Computed values

[WC] tetragonal Sr₂HfRuO₆ (P4/mmm): magnetization M = 0.18 Bohr magnetons per atom
[PBE+U] orthorhombic Co₂Cr₂O₇ (Fdd2): magnetization M = 0.00 Bohr magnetons per atom
[r2SCAN] Ni2AsO5 (I41/amd): magnetization M = 0.38 Bohr magnetons per atom
[PBE] ilmenite-type nickel titanium oxide, under uniaxial strain of -1.2% in the [11̄00] direction: magnetization M = 0.40 Bohr magnetons per atom [experiment: unstrained NiTiO3 (R-3): saturation moment per atom = 0.446 μB (in a saturating field, 1.5 K, pulsed-field magnetisation)]